monoclinic Cd$_4$HgZnSe$_3$Te$_3$ (Cm, #8) by DFT (r2SCAN) → hole eff. mass (directional harmonic avg.) 0.189 m0, ΔH$_{mix}$ relative to Cd$_5$ZnSe$_3$Te$_3$ (Cm) and Hg$_5$ZnSe$_3$Te$_3$ (Cm) 5.997 meV atom⁻¹
InSb-I by DFT-PBEsol → formation energy -0.08 eV per atom [lab value: formation enthalpy -31 kJ/mol, or -0.16 eV/atom (298 K, thermochemical tables)]
orthorhombic ordered W$_{0.5}$Mo$_{0.5}$S$_2$ (Pmma, #51), two-dimensional crystal, 4 layers by optB88-vdW → cleaving energy 0.45 J m-2
monoclinic ordered W$_{0.5}$Mo$_{0.5}$Si$_2$ (100) surface (C2/m, #12), 7.9 Å film by DFT-PBEsol → electronic DOS in a window of about ±0.2 eV centered on the Fermi energy 0.567 states/eV per atom
monoclinic In$_2$Al$_4$P$_3$As$_3$ (Cm, #8), P$_{Al}^{0}$ center (site 3 of 4), 36-atom cell, from the pure elements by DFT-PBEsol → ΔE$_f$ 2.65 eV
ZrTiS4 (P21/m), (010) surface, 7.3 Å film by DFT-PBEsol → ionization energy 5.99 eV
tetragonal MgSnS$_2$ (P4/mmm, #123) by DFT-PBE → unit-cell edge length a 3.951 Å, unit-cell edge length c 5.577 Å, density 3.951 g/cc, average nearest-neighbor distance 2.788 Å, minimum distance between any two atoms 2.788 Å
TiMo3S8 (P-6m2), neutral S interstitial, 36-atom cell, from the pure elements by DFT (LDA) (remark: doubtful: it includes the strain energy of another functional's geometry) → ΔE$_f$ 1.39 eV
rhombohedral Bi$_2$Se$_3$, two-dimensional crystal, 1 layer by r2SCAN+D3(BJ) → electron affinity (EA) 4.97 eV
orthorhombic ordered GaP$_{0.8}$Sb$_{0.2}$ (100) surface (Imm2, #44), 8.0 Å film by MACE-MPA-0 (machine-learned potential) → surface formation energy 0.60 J m-2
HgCdSeTe (Pmm2), neutral Cu interstitial, 32-atom cell, from the pure elements by DFT-PBE → ΔE$_f$ 1.13 eV
hexagonal ScCd$_3$ (P6$_3$/mmc, #194), Mn$_{Sc}$ center, 1 in 6 by DFT-PBE (remark: doubtful: it includes the strain energy of another functional's geometry) → ΔE$_{sub}$ 1.73 eV